Crystal, Space group, Case, Functional, Remark, Result, experiment
β-tin(IV) nitride, -, "(0001) facet, 8.6 Å thick", PBEsol, -, CBM depth below vacuum 5.74 eV, -
HgZnSe2, P3m1, "(11-20) facet, 8.3 Å thick", PBEsol, -, ionization energy 5.64 eV, -
Sr4HfZr3O12, P4/m, -, PBE, doubtful: it includes the strain energy of another functional's geometry, formation energy per atom -3.32 eV/atom, -
fluorite-type lead difluoride, -, "(111) facet, 10.4 Å thick", HSE06@PBE, -, calculated VBM–CBM gap 5.64 eV, "bulk PbF2 (cubic, Fm-3m): band gap 5.0 eV"
MgZn3Si4N8, P1, -, PBE, -, average distance between Mg and its 4 nearest neighbours 2.088 Å, -
4H-silicon carbide, -, "In incorporated on the Si sublattice (site 2 of 2), 1 in every 16 substituted", AM05, -, calculated max. energy gap near E_F 1.619 eV; calculated energy separation between the highest filled and lowest empty states 0.000 eV, "undoped SiC (4H, P63mc): band gap 3.26 eV (below 5 K)"
Si5CGe4, R3m, "(11-20) facet, 7.5 Å thick", LDA, doubtful: it includes the strain energy of another functional's geometry, surface energy 1.03 J/m2, -
BAl2As2Sb, Imm2, "(100) facet, 3.9 Å thick", PBEsol, -, surface energy 0.68 J/m2, -
TaWMo2S8, P3m1, -, r²SCAN+D3(BJ), -, lattice parameter a 3.209 Å; lattice constant c 24.58 Å, -
CuZnS2, P3m1, -, PBE, -, formation energy per atom -0.39 eV/atom, -
InGa4P5, R3m, "(11-20) facet, 5.9 Å thick", PBEsol, -, calculated E_g^dir 0.603 eV, -
I-copper tungsten sulfide, -, -, HSE03, -, calculated VBM–CBM gap 2.11 eV, "optical gap 2.1 eV (roughly, at an unstated temperature, by diffuse reflectance, on a powder)"